First-principles data

crystal; space group; case; experiment; theory; remark; result
MoVP2; P-3m1; -; -; HSE06; -; "DOS within ~0.2 eV of EF 0.309 states/eV per atom; Fermi velocity averaged over the Fermi surface 5.272 10⁵ m/s; GH 161.9 GPa; VRH-averaged elastic modulus E 391.5 GPa; elastic constant C11 346.1 GPa; elastic constant C12 121.1 GPa"
ordered CuIn0.5Ga0.5SeS; Fmm2; -0.75% uniaxial strain along [010]; -; PBEsol; -; minimum optical phonon frequency ω_min at the Γ point (imaginary modes negative) 58.44 cm^-1
Zr2PdCu3Al2; P3m1; -; -; MACE-MPA-0 (machine-learned potential); -; ΔEf -0.5 eV atom⁻¹
ordered Mg0.5Cd0.5Cu; I4/mmm; on the lattice of MgAgCu2; -; HSE06; -; "DOS within ~0.2 eV of EF 0.255 states/eV per atom; Fermi velocity averaged over the Fermi surface 12.90 10⁵ m/s"
Hf2Mn3Ga; R-3m; -0.5% biaxial strain in the (0001) plane; -; r2SCAN; -; "DOS within ~0.2 eV of EF 0.770 states/eV per atom; strain-induced change in total energy 0.854 meV/atom; ⟨σ∥⟩ (tension positive) -1.962 GPa"
hexagonal FeInO3; -; at 9 GPa; -; WC; not the ground state; magnetic moment per atom 0.9 μB/atom
ordered MgBr0.5I1.5; Pm; +3% uniaxial strain along [010], other dimensions held; -; MACE-MPA-0+D3(BJ) (machine-learned potential); -; "strain-induced change in total energy 4.413 meV/atom; uniaxial stress (tension positive) 1.388 GPa"
AlTaO4; F-43m; on the lattice of GaTaO4; -; PBEsol; -; "minimum optical phonon frequency ω_min at the Γ point (imaginary modes negative) 136.2 cm^-1; average electronic part of the relative permittivity 2.227; long-wavelength index of refraction (isotropic average) 1.492; double refraction (ne − no) 0.000"
MoRu4Nb3; P4/mmm; -; -; MGGAC; -; DOS within ~0.2 eV of EF 1.208 states/eV per atom
ordered Ga0.25Al0.75N; R3m; +1% biaxial strain in the (0001) plane; -; PBEsol; -; "strain-induced change in total energy 3.071 meV/atom; ⟨σ∥⟩ (tension positive) 4.622 GPa"
CdNi6Ta; P4/mmm; -; -; MACE-MPA-0 (machine-learned potential); -; minimum optical phonon frequency ω_min at the Γ point (imaginary modes negative) 102.1 cm^-1
hexagonal-diamond germanium; -; -; Ge (Fd-3m): volume = 22.64 Å³/atom (298 K, diffraction); MACE-MPA-0 (machine-learned potential); -; V/N 24 Å3/atom
Mg2Si2PSb3; C2; -; -; PBEsol+D3(BJ); -; ΔEf 0.0 eV atom⁻¹
HfSTe; P63mc; -; -; rVV10; -; ΔEf -1.2 eV atom⁻¹
ordered Hf0.25Zr0.75N; Pmmm; -; -; r2SCAN; -; ΔEf -2.0 eV atom⁻¹
Sc2LaH3At6; Cm; on the lattice of LaSc2F3At6; -; r2SCAN+D3(BJ); -; calculated bandgap energy 2.3 eV